| compound | symmetry | system | expt. | functional | B_0 [GPa] |
|---|---|---|---|---|---|
| TiAg | Pm-3m | on the lattice of LuAg | - | WC | 26 |
| orthorhombic W2AgPt | Pmm2 | - | - | PET-OMat-S (machine-learned potential) | 240 |
| simple cubic antimony | - | - | Sb (rhombohedral, R-3m): bulk modulus = 38.2 GPa | revPBE+D3 | 61 |
| hexagonal titanium diboride | - | - | bulk modulus = 260 GPa (powder, high-pressure X-ray diffraction) | PET-OMAD-S (machine-learned potential) | 242 |
| tetragonal FePtNi2 | P4mm | - | - | EAM (force field) | 174 |
| trigonal Ag2Co7Sn3 | P3m1 | - | - | MACE-MPA-0 (machine-learned potential) | 110 |
| trigonal Al4Te2SeS | P3m1 | - | - | PET-OMat-S+D3(BJ) (machine-learned potential) | 27 |
| hexagonal SiSn | P-6m2 | - | - | GFN1-xTB (tight binding) | 69 |
| antifluorite dimagnesium carbide | - | - | bulk modulus = 87 GPa (cubic) | DFT-LDA | 103 |
| trigonal CdZnSe2 | P3m1 | - | - | DFT (r2SCAN) | 57 |
| tetragonal CoCu2Ti | P4mm | - | - | PET-OMat-S (machine-learned potential) | 148 |
| SnCuPF | P4/mmm | - | - | DFT (r2SCAN) | 77 |
| trigonal InGaAlAs3 | P3m1 | - | - | DFT (r2SCAN) | 67 |
| Ir2PtNi | P3m1 | - | - | PET-OMat-S (machine-learned potential) | 268 |
| ReO3-type tungstic oxide | - | - | WO3 (P21/c): bulk modulus = 27 GPa | DFT (PBEsol) | 250 |
| CoNi3GeSi3 | Pm | - | - | DFT (PBEsol) | 185 |